DFT results

crystal & symmetry & case & method & remark & result & observed \\
\hline
CO2 & Cmce & at 1 GPa & PBE0 & - & computed smallest direct gap 10.03 eV & - \\
CdHg3S4 & P-43m & +3% biaxial strain in the (110) plane & r²SCAN & doubtful: the gap is so narrow that the bands may be crossed or inverted & computed smallest direct gap 0.020 eV & - \\
ordered KTa$_{0.5}$Nb$_{0.5}$O$_3$ & #8 & +2% axial strain along [001] at fixed cross-section & GW (G0W0 from r2SCAN) & - & computed smallest direct gap 4.178 eV & - \\
LaInZnTeSe$_2$ & #6 & - & DD-r2SCANH & - & computed smallest direct gap 1.848 eV & - \\
YSc6InN8 & C2/m & +3% biaxial strain in the (001) plane & BLYP & - & computed smallest direct gap 0.493 eV & - \\
Mg2SnSiN4 & I-42m & +1% uniaxial strain along [001] & BLYP+D3(BJ) & - & computed smallest direct gap 2.125 eV & - \\
C$_8$H$_{20}$Cu$_2$I$_2$N$_4$S$_4$ & #2 & (010) in-plane biaxial strain of -0.75% & HSE06+D3 & - & computed smallest direct gap 3.309 eV & - \\
Hf$_2$RuPdP$_2$ (hafnium ruthenium palladium phosphide) & #122 & - & LDA & - & computed smallest direct gap 0.713 eV & - \\
Sn$_2$Ge$_5$Se$_3$Te$_4$ & #8 & (100) in-plane biaxial strain of +2% & HSE & - & computed smallest direct gap 0.291 eV & - \\
Li$_5$HF$_4$ & #166 & (0001) in-plane biaxial strain of +1.5% & DD-RSH-CAM & doubtful: the k-mesh, or the interpolation on it, may be too coarse & computed smallest direct gap 9.745 eV & - \\
W$_2$MoS$_4$Te$_2$ & #8 & under uniaxial strain of -2% in the [010] direction & mTASK & - & computed smallest direct gap 1.791 eV & - \\
VS$_2$H & #160 & under uniaxial strain of +1% in the [1$\bar{1}$00] direction & GW (G0W0 from HSE06) & - & computed smallest direct gap 3.018 eV & - \\
Pb$_2$SnZr$_3$O$_9$ (lead tin zirconium oxide) & #65 & - & HSE & - & computed smallest direct gap 3.175 eV; median energy of the optical transitions 6.832 eV & - \\
ordered ZnSn$_{0.5}$Ge$_{0.5}$N$_2$ & #31 & - & WC & - & computed smallest direct gap 0.826 eV & - \\
C5H8F4N2O & C2/c & at 2 GPa & DD-RSH-CAM & - & computed smallest direct gap 9.837 eV & - \\
CsPbBr$_3$ (cesium lead bromide) & #127 & (001) biaxial strain, ε$_∥$ = +2.4%, ε$_⊥$ = 0 & BEEF-vdW & - & computed smallest direct gap 2.162 eV & - \\
In$_3$TlAl$_2$Sb$_6$ (indium thallium aluminum antimonide) & #25 & - & r2SCAN+D3(BJ) & - & computed smallest direct gap 0.166 eV & - \\
SnClI & #62 & under uniaxial strain of -1% in the [010] direction & rev-vdW-DF2 & - & computed smallest direct gap 2.420 eV & - \\
Ca$_4$HfPtO$_8$ (calcium hafnium platinum oxide) & #10 & - & LDA & - & computed smallest direct gap 1.344 eV & - \\
Mg8SeTe7 & Pmm2 & +3% uniaxial strain along [010] & LDA & - & computed smallest direct gap 1.838 eV & - \\
C$_6$H$_9$N$_3$S$_2$ & #4 & under an applied pressure of 0.5 GPa & DD-RSH-CAM & - & computed smallest direct gap 4.080 eV & - \\
Ag6SeO6 & R-3 & -2% biaxial strain in the (11-20) plane & HSE & - & computed smallest direct gap 1.394 eV; energy relative to the unstrained cell 2.951 meV/atom; mean in-plane stress, positive in tension -1.474 GPa & - \\
C$_{12}$H$_{10}$Cl$_2$ZnN$_2$O$_4$ & #2 & under uniaxial strain of -1.5% in the [100] direction & DD-PBE0 & - & computed smallest direct gap 5.510 eV & - \\
NaCu$_2$VS$_4$ (sodium copper vanadium sulfide) & #111 & +2.4% axial strain along [110] at fixed cross-section & r2SCANh & - & computed smallest direct gap 2.006 eV & - \\
ordered Cs$_{0.5}$K$_{0.5}$InF$_3$ & #146 & (10$\bar{1}$0) in-plane biaxial strain of +2.4% & HSE & - & computed smallest direct gap 4.415 eV & - \\
MgPb3S3Se & R3m & +1.5% biaxial strain in the (0001) plane & HSE & - & computed smallest direct gap 1.111 eV; median energy of the optical transitions 3.759 eV & - \\
ZnGaNO & #29 & - & GGA-PBEsol & - & computed smallest direct gap 1.257 eV & - \\
ordered Mg$_{0.25}$Hg$_{0.5}$Zn$_{0.25}$Te & #82 & - & HSE & - & computed smallest direct gap 1.252 eV; hole mass (harmonic mean over directions) 0.205 m_e & - \\
C$_4$H$_{12}$As$_{10}$S$_8$ & #2 & under an applied pressure of 2 GPa & HSE06+D3 & - & computed smallest direct gap 2.364 eV & - \\
ordered Cd$_{0.5}$Zn$_{0.5}$S$_{0.5}$Se$_{0.5}$ & #160 & - & GGA-PBEsol & - & computed smallest direct gap 0.706 eV & Cd0.5Zn0.5S0.5Se0.5 (wurtzite, P63mc): band gap 2.45 eV (film, 300 K, optical transmission) \\
ordered BiTeI$_{0.5}$Cl$_{0.5}$ & #156 & - & PBEsol+D3 & - & computed smallest direct gap 0.937 eV & - \\
C$_2$H$_2$Cl$_4$ & #14 & under an applied pressure of 2 GPa & r2SCAN+D3(BJ) & - & computed smallest direct gap 5.342 eV & - \\